C16H16CdN6O8 (P-1): theory against experiment

### Volume
| source | value | notes |
|---|---|---|
| r²SCAN+rVV10 | 9.11 Å³/atom | calculated |
| lab | 9.49 Å³/atom | 173 K, diffraction |